DFT results

Rb3ReO5 [P-1] by r2SCAN0 → mean atomic volume 21.1 Å³/atom
Mg9Fe3Al8Si12O48 [C2] by r2SCAN+U → mean atomic volume 9.4 Å³/atom
As1 Sb3 Si6 [Pm, no. 6] by HSE06+D3 → mean atomic volume 23.6 Å³/atom
Bi1 H1 I3 K1 O10 [P-1, no. 2] by r2SCANh → mean atomic volume 15.5 Å³/atom; vs measured: volume = 15.04 Å³/atom (293 K, diffraction)